crystal & space group & case & method & remark & result & expt. \\
\hline
SiI4 & Pa-3 & - & r2SCANh & - & calculated E$_{g}$^dir 3.91 eV & - \\
tetragonal barium tungstate & - & - & vdW-DF2 & - & V/N 18.0 Å³/atom & - \\
β-Ag$_{8}$SnSe$_{6}$ & - & on the r2SCAN structure & hybrid DFT (HSE06) & it relaxed far from the starting structure & calculated E$_{g}$^dir 0.84 eV & band gap = 0.82 eV \\
zinc-blende cadmium telluride & - & - & HSE06+D3 & - & elastic stiffness c33 56.9 GPa; elastic stiffness c44 20.6 GPa; elastic stiffness c66 20.6 GPa & C44 = 20.2 GPa (at room temperature, on a single crystal) \\
B4C & Cm & - & MS2 & - & isotropic shear modulus 215 GPa; orientation-averaged Young's modulus 502 GPa; polycrystalline Poisson's ratio ν 0.168 & B4C (B4C type, R-3m): shear modulus = 184 GPa, Poisson's ratio = 0.207; B4C (rhombohedral, R-3m): Young's modulus = 448 GPa \\
rutile-type osmium dioxide & - & - & revPBE & - & heat of formation -0.72 eV per atom & formation enthalpy = -70.4 kcal/mol (298 K) \\
C-type gadolinium oxide & - & - & DFT (LDA) & - & V/N 15.0 Å³/atom & volume = 15.70 Å³/atom (diffraction) \\
RbTiO(AsO4) & Pna21 & - & r2SCANh & - & calculated band gap E$_{g}$ 4.59 eV & - \\